1. AlB₂ (aluminium diboride) in P6/mmm: DFT-r2SCAN (remark: doubtful: it includes the strain energy of another functional's geometry) formation enthalpy -0.04 eV per atom [experimental value: formation enthalpy = -67 kJ/mol (hexagonal)]
2. W₂MoReS₈ in Pmm2: r²SCAN+rVV10 formation enthalpy -0.85 eV per atom
3. HfZrGeSiO8 in I-4: MACE-MPA-0 (machine-learned potential) formation enthalpy -2.98 eV per atom
4. LiAg in I4₁/amd: WC formation enthalpy -0.21 eV per atom
5. AlGa₂B₃P₆ in Cm: PET-MAD-S 1.6+D3(BJ) (machine-learned potential) formation enthalpy -0.27 eV per atom
6. ordered In₀.₅Al₀.₅N in Pmn2₁: DFT-r2SCAN (remark: doubtful: it includes the strain energy of another functional's geometry) formation enthalpy -0.78 eV per atom
7. Si₂N₂O (disilicon dinitride oxide) in Cmc2₁: SevenNet-0+D3(BJ) (machine-learned potential) formation enthalpy -1.75 eV per atom [experimental value: formation enthalpy = -887.5 kJ/mol (sinoite, 298.15 K)]
8. Na₂PdAs₂ in Cmcm: DFT-PBEsol (remark: doubtful: it includes the strain energy of another functional's geometry) formation enthalpy -0.40 eV per atom
9. Ga₂AlN₂P in Cm: DFT (LDA) (remark: doubtful: it includes the strain energy of another functional's geometry) formation enthalpy -0.66 eV per atom
10. Fe₂PdCo₃Ni₃ in P31m: optB88-vdW (remark: doubtful: it includes the strain energy of another functional's geometry) formation enthalpy 0.06 eV per atom
11. beta-molybdenum(IV) telluride: DFT (LDA) (remark: doubtful: it includes the strain energy of another functional's geometry) formation enthalpy -0.23 eV per atom [experimental value: formation enthalpy = -84 kJ/mol (powder, 298.15 K, quoted from O'Hare and Hope)]
12. ordered Hf₀.₂₅Ti₀.₇₅O₂ in Cmmm: WC formation enthalpy -3.39 eV per atom
13. In₂Ga₆As₅N₃ in Pm: r²SCAN+D4 (remark: doubtful: it includes the strain energy of another functional's geometry) formation enthalpy -0.24 eV per atom
14. CdCl2 in R-3m: r²SCAN+D4 (remark: doubtful: it includes the strain energy of another functional's geometry) formation enthalpy -1.38 eV per atom [experimental value: formation enthalpy = -391.5 kJ/mol (C19, 298.15 K)]
15. Na2LiGaAs2 in Cmce: BLYP+D3 (remark: doubtful: it includes the strain energy of another functional's geometry) formation enthalpy -0.74 eV per atom
16. MgZnGeSiO6 in R3: WC (remark: doubtful: it includes the strain energy of another functional's geometry) formation enthalpy -2.21 eV per atom
17. Ru₃Rh₂Al₅ in C2/m: DFT-PBEsol formation enthalpy -0.83 eV per atom
18. TaCrAlC in P3̄m1: MS2 (remark: doubtful: it includes the strain energy of another functional's geometry) formation enthalpy -0.24 eV per atom
19. ordered PbZr₀.₅Ti₀.₅O₃ in Pmm2: DFT-r2SCAN (remark: doubtful: it includes the strain energy of another functional's geometry) formation enthalpy -2.68 eV per atom
20. LiBi4Sb4InTe14 in P2/m: r²SCAN+D3(BJ) (remark: doubtful: it includes the strain energy of another functional's geometry) formation enthalpy -0.26 eV per atom
21. ordered Na₀.₅Li₀.₅AgIn₂S₄ in C2: DFT-PBEsol formation enthalpy -0.67 eV per atom
22. Li₂HOI in Pnma: PBE+D4 (remark: doubtful: it includes the strain energy of another functional's geometry) formation enthalpy -1.57 eV per atom
23. SrB4S7 in Pmn21: r²SCAN+D3(BJ) (remark: doubtful: it includes the strain energy of another functional's geometry) formation enthalpy -0.93 eV per atom
24. ordered Ba₀.₇₅Sr₀.₂₅FI in I4mm: DFT-PBEsol (remark: doubtful: it includes the strain energy of another functional's geometry) formation enthalpy -2.99 eV per atom
25. VNbS4 in Cmmm: PET-OMAD-S (machine-learned potential) formation enthalpy -0.90 eV per atom
26. In₅GaP₆ in Pm: PBEsol+D3(BJ) (remark: doubtful: it includes the strain energy of another functional's geometry) formation enthalpy -0.18 eV per atom
27. ScInO₃ in C2/m: DFT-PBEsol formation enthalpy -2.64 eV per atom
28. Zn4HfZr3O12 in R3: SevenNet-l3i5 (machine-learned potential) formation enthalpy -2.53 eV per atom
29. MgPb4SnS6 in P2/m: DFT-PBE formation enthalpy -0.63 eV per atom
30. FeCo₂Ni in P4/mmm: PET-OMat-S (machine-learned potential) formation enthalpy -0.03 eV per atom
31. Nb2O5 in Pmmn: MACE-MPA-0 (machine-learned potential) formation enthalpy -2.74 eV per atom [experimental value: Nb2O5 (phase not stated): formation enthalpy = -1905 kJ/mol (298 K)]
32. ordered MgSn₀.₂₅Si₀.₂₅Ge₀.₅O₃ in P1: DFT-PBE (remark: doubtful: it includes the strain energy of another functional's geometry) formation enthalpy -1.96 eV per atom